Within hybrid DFT (HSE06), Ca2SnPbAsP [P4mm, No. 99] (biaxially strained by +2% in the (001) plane) is found to have a calculated band gap of 0.00 eV.
the titanium niobium nitride TiNbN2 [P4/mmm, No. 123] (biaxially strained by -0.8% in the (001) plane) was studied in DFT (PBEsol), where its calculated band gap equals 0.00 eV.
Rb2NbBr2I4 [C2/m, No. 12] (+1.5% uniaxial strain parallel to [100]) was studied in PBEsol+DMFT, where its calculated band gap equals 0.00 eV.
Within HSEsol, ordered Mg0.25Cd0.75Se [P2_1/m, No. 11] (keeping the MgCd3S4 lattice) is found to have a calculated band gap of 0.58 eV.
Within HSEsol, the gold germanide Au2Ge3 [P6_3/mmc, No. 194] is found to have a calculated band gap of 0.00 eV.
Mg3Cd2ZnS6 [P3m1] was studied in M06-SX, where its calculated band gap equals 2.98 eV.
Within DFT (r2SCAN), the strontium platinum zinc germanide Sr2Pt3ZnGe4 [P-4m2, No. 115] is found to have a calculated band gap of 0.00 eV.
C2H4N2Te2 [P2_1/c, No. 14] was studied in HISS+SOC, where its calculated band gap equals 1.86 eV.
Within PBEsol+DMFT, Ir2Co8NiRu [C2] is found to have a calculated band gap of 0.00 eV.
TiNb2MoO6 [R3] was studied in PBEsol+DMFT, where its calculated band gap equals 0.00 eV.
Within ωB97X, ordered Hg0.5Zn0.5Se0.875Te0.125 [P3m1, No. 156] is found to have a calculated band gap of 3.70 eV.
Within hybrid DFT (HSE06), Nb6FeSb2 [P-62m] (on the lattice of Nb6FeBi2) is found to have a calculated band gap of 0.00 eV.
the lead tin oxide Pb2SnO4 [I4/mmm, No. 139] (12 GPa) was studied in GW (G₀W₀@PBEsol), where its calculated band gap equals 2.72 eV.
the cesium indium bismuth bromide Cs2InBiBr6 [Fm-3m, No. 225] (biaxially strained by -2% in the (001) plane) was studied in B3LYP, where its calculated band gap equals 1.47 eV.
Within DFT-LDA, alpha-SrAl2O4 (biaxially strained by -1.5% in the (010) plane) is found to have a calculated band gap of 4.21 eV. Experiment gives unstrained SrAl2O4 (P21) a band gap of 6.5 eV.
the indium sulfide InS [P-3m1, No. 164] was studied in HSE06+D3, where its calculated band gap equals 1.68 eV. When InS (orthorhombic, Pnnm) is measured, the band gap is 2.07 eV (4.2 K).